Computed values

crystal & symmetry & case & experiment & theory & calculated Eg [eV] \\
\hline
Ga4BAs5 & I-4m2 & - & - & HSEsol & 1.21 \\
ScAlN₂ & Pmmn & - & - & BLYP & 1.03 \\
Zr₃PtCu₂Al₃ & P6̄2m & - & - & DFT-LDA & 0.00 \\
SrHg₂Ge₂ & I4/mmm & at the lattice parameters of SrHg₂In₂ & - & HSE06 hybrid DFT & 0.00 \\
InAlTe₂ & Cm & - & - & HSE06 hybrid DFT & 1.01 \\
Co₃Si & Pm3̄m & biaxially strained by -0.75% in the (111) plane & unstrained Co3Si (phase not stated): band gap 0 eV (metallic, no gap) & HISS & 0.00 \\
Cs₂OsO₂F₄ & C2/m & +1.2% [001] uniaxial strain & - & HSE06 hybrid DFT & 3.17 \\
MgCdSe2 & I-42d & - & - & HSE06 hybrid DFT & 2.54 \\
EuNiZnAl₂ & Fmm2 & - & - & PBEsol+U & 0.00 \\
Hf₃MoZr₂C₂N₄ & Amm2 & - & - & HSE06 hybrid DFT & 0.00 \\
ScNb₂Al₄ & I4/mmm & at the lattice parameters of ScW₂Al₄ & - & DFT (PBEsol) & 0.00 \\
Ag₃AuIn₈ & Pm3̄m & - & - & DFT-LDA & 0.00 \\
MgZrO3 & R-3 & on the lattice of MgTiO3 & - & HSE06 hybrid DFT & 6.24 \\
Na₂Li₂PtO₄ & C2/m & - & - & HSE06 hybrid DFT & 3.31 \\
MgZnS₂ & I4̄2d & +3% [110] uniaxial strain & - & HISS & 4.38 \\
PtRhCu₆ & P4/mmm & - & - & DFT (PBEsol) & 0.00 \\
ZrRu2Si & Fm-3m & -3% uniaxial strain along [001] & - & HSE06 hybrid DFT & 0.56 \\
r-boron nitride & R3m & under an applied pressure of 1.5 GPa & BN (3-layer polytype, R3m) at ambient pressure: optical gap 5.95 eV (8 K, micro-photoluminescence) & r2SCAN+rVV10 & 4.53 \\
K2NiF4-type barium orthostannate & - & biaxially strained by -0.8% in the (001) plane & - & HSE06 hybrid DFT & 4.45 \\
Na₂InAlS₄ & I4̄ & - & - & DFT (PBEsol) & 2.62 \\
strontium titanate (SrTiO₃) & R3̄ & biaxially strained by +3% in the (101̄0) plane & unstrained SrTiO3 (Pm-3m): band gap 3.2 eV (298 K) & vdW-DF-cx & 3.53 \\
Zr₅Ir & Cmmm & at the lattice parameters of Nb₅Ir & - & DFT (PBEsol) & 0.00 \\
cubic lanthanum aluminate & - & - & LaAlO3 (R-3c): band gap 5.6 eV (single crystal, optical measurement) & HSE06 hybrid DFT & 4.86 \\
K₂MgGeTe₄ & I4̄2m & at the lattice parameters of K₂MgSnTe₄ & - & B3PW91 & 1.95 \\
Mg₂Sc₂S₂Se₃ & P3̄m1 & at the lattice parameters of Mg₂Ga₂S₂Se₃ & - & HSE06+D3 & 1.79 \\
Ga₄Sb₃P & P4̄3m & - & - & HSE06 hybrid DFT & 0.54 \\
ScIn₂AlN₄ & Amm2 & - & - & PBE0 & 3.01 \\
niobium gallium carbide MAX phase & P6₃/mmc & biaxially strained by +2.4% in the (112̄0) plane & - & HSE06 hybrid DFT & 0.00 \\
Pb₃MgSe₂Te₂ & R3m & - & - & r2SCAN meta-GGA & 0.83 \\
2H-chromium disulfide & - & shear strain of +5.4% between the [112̄0] and [0001] directions & - & r2SCAN+D3(BJ) & 0.54 \\
CsAgSeF6 & P312 & - & - & r2SCAN0 & 6.48 \\
Cs₂CaCd₂S₄ & C2/m & - & - & HSE06 hybrid DFT & 3.00 \\